{"compound": "AsIn2P", "space_group": "No. 115", "system": "-2% strain applied along the [001] axis", "method": "GFN1-xTB (tight binding)", "strain energy [meV per atom]": 1.195, "tension-positive uniaxial stress [GPa]": -0.695}
{"compound": "GeSi7", "space_group": "No. 38", "method": "CHGNet 0.3.0 (machine-learned potential)", "remark": "without LO-TO splitting", "highest phonon wavenumber at q = 0 (without LO–TO splitting) [cm^-1]": 396}
{"compound": "KLaO6Ti2", "space_group": "No. 38", "method": "LDA", "m_h* (harmonic average over directions) [m₀]": 1.208}
{"compound": "MnO3Sb", "space_group": "No. 107", "method": "r2SCAN+rVV10", "largest single-site spin moment (m_max) [Bohr magnetons]": 3.515}
{"compound": "La4Y2O9", "space_group": "C2/m", "system": "-1.5% biaxial strain in the (001) plane", "method": "r2SCAN", "m_h* (harmonic average over directions) [m₀]": 1.752, "strain energy [meV per atom]": 5.810, "half-trace of the in-plane stress tensor (compression negative) [GPa]": -3.871}
{"compound": "AgAu2Sn", "space_group": "No. 187", "method": "PBE+D3(BJ)", "average DOS within approximately ±0.2 eV of the Fermi level [states/eV per atom]": 0.468, "mean magnitude of the group velocity on the Fermi surface [10⁵ m/s]": 7.826}
{"compound": "RuCoSi2", "space_group": "P4/mmm", "system": "+1.5% biaxial strain in the (001) plane", "method": "SevenNet-l3i5 (machine-learned potential)", "strain energy [meV per atom]": 1.991, "half-trace of the in-plane stress tensor (compression negative) [GPa]": 1.901}
{"compound": "HfSe6Zr2", "space_group": "No. 71", "method": "PBEsol", "cell volume per atom [Å3/atom]": 22.5}
{"compound": "B2FeNi", "space_group": "No. 31", "system": "+2% (001) biaxial strain, out-of-plane dimension fixed", "method": "PET-OMAD-S (machine-learned potential)", "strain energy [meV per atom]": 11.47, "half-trace of the in-plane stress tensor (compression negative) [GPa]": 11.39}
{"compound": "Ga3InS2Se2", "space_group": "No. 156", "method": "PBE+D3(BJ)", "lowest zone-center optical phonon frequency (negative if imaginary) [cm^-1]": 22.12}
{"compound": "Fe2P", "space_group": "P4/nmm", "measured": "Fe2P (P-62m): ordered moment = 1.7 μB (single crystal, for Fe, 77 K, polarized neutron diffraction at liquid-nitrogen temperature)", "method": "PBEsol", "average DOS within approximately ±0.2 eV of the Fermi level [states/eV per atom]": 0.984, "spin polarisation of the electronic states near the Fermi level [%]": -57.50, "largest single-site spin moment (m_max) [Bohr magnetons]": 1.724}
{"compound": "BiGe2S5Sb", "system": "free-standing 2D crystal", "method": "PBEsol", "remark": "doubtful", "ionization energy [eV]": 5.55}
{"compound": "CdTe", "system": "-1.2% strain applied along the [110] axis", "measured": "unstrained CdTe (sphalerite, F-43m): band gap = 1.5 eV (at Γ)", "method": "PBE0", "computed band gap [eV]": 1.93}
{"compound": "WMoSe3Te", "system": "sheet, -0.75% uniaxial strain along a shortest lattice vector", "method": "PBE", "strain energy [meV per atom]": 0.609, "σ_2D (uniaxial, tensile positive) [N/m]": -0.791}
{"compound": "Be3S4Se2Zn3", "space_group": "No. 8", "system": "+1% strain applied along the [001] axis", "method": "GLLB-SC", "m_h* (harmonic average over directions) [m₀]": 0.458}
{"compound": "BiP3Se2Te4", "space_group": "No. 44", "system": "pressurized to 6 GPa", "method": "PBEsol", "remark": "doubtful: it relaxed to a cell whose proportions differ from the given one's by over 8%", "cell volume per atom [Å3/atom]": 22.4}
{"compound": "tetragonal RuTa", "method": "PBE", "average DOS within approximately ±0.2 eV of the Fermi level [states/eV per atom]": 0.990, "mean magnitude of the group velocity on the Fermi surface [10⁵ m/s]": 4.960}
{"compound": "paraguanajuatite (Bi2Se3)", "system": "ε_biax = +2% in the (0001) plane", "measured": "unstrained Bi2Se3 (R-3m): volume = 28.38 Å³/atom (diffraction)", "method": "PBE+D3(BJ)", "cell volume per atom [Å3/atom]": 28.7}
{"compound": "Al3As2InP2", "space_group": "No. 156", "method": "PET-OMAD-S (machine-learned potential)", "ΔE_f [eV/atom]": -0.39}
{"compound": "B4GaP5", "space_group": "No. 8", "method": "PBE", "cell volume per atom [Å3/atom]": 13.3}
{"compound": "CsKO", "space_group": "F-43m", "system": "-0.8% biaxial strain in the (111) plane", "method": "LDA", "cell volume per atom [Å3/atom]": 23.9}
{"compound": "AlB2-type B2Hf", "system": "+0.8% strain applied along the [0001] axis", "method": "LDA (VWN)", "average DOS within approximately ±0.2 eV of the Fermi level [states/eV per atom]": 0.101}
{"compound": "AgZn", "space_group": "Pm-3m", "system": "on the lattice of MnZn", "method": "LDA", "average DOS within approximately ±0.2 eV of the Fermi level [states/eV per atom]": 0.207, "mean magnitude of the group velocity on the Fermi surface [10⁵ m/s]": 14.91}
{"compound": "CdSiTi2", "space_group": "No. 139", "method": "PBEsol", "computed band gap [eV]": 0.00}